{"formula": "Mo2Ti3Hf2N7", "sg": "R3m", "xc": "r2SCAN meta-GGA", "volume [A^3/atom]": 10.3}
{"formula": "Ti-Ni-Ag compound Ti4NiAg", "sg": "P4/mmm, #123", "case": "-2% biaxial strain in the (110) plane", "xc": "r2SCAN meta-GGA", "volume [A^3/atom]": 15.5}
{"formula": "lutetium polonide", "sg": "R-3m, #166", "xc": "TM", "calculated band-gap energy [eV]": 0.00}
{"formula": "BaLa2Nb2O9 (barium lanthanum niobium oxide)", "sg": "I4/mmm, #139", "case": "+1% uniaxial strain along [100]", "xc": "DFT (PBEsol)", "calculated direct gap Eg,dir [eV]": 1.636}
{"formula": "Eu2H3Cl", "sg": "P-3m1, #164", "case": "+1.6% biaxial strain in the (0001) plane", "xc": "HSE06 hybrid DFT", "volume [A^3/atom]": 16.4}
{"formula": "Al3B5N5As3", "sg": "P3m1, #156", "xc": "r²SCAN+rVV10", "mean density of states in a window of roughly ±0.4 eV centred on EF [states/eV per atom]": 0.272}
{"formula": "C4H10NO5Re", "sg": "Pca2_1, #29", "case": "at 1.5 GPa", "xc": "r²SCAN+D3(BJ)", "volume [A^3/atom]": 8.5, "experiment": "C4H10NO5Re (Pca21) at ambient pressure: volume 9.40 Å³/atom (100 K, diffraction)"}
{"formula": "SnSeS", "sg": "P4/mbm", "case": "on the lattice of PbSeS", "xc": "r2SCAN meta-GGA", "average nearest-neighbor distance [Å]": 2.536, "avg. NN distance at the Sn site (8 neighbors) [Å]": 3.152}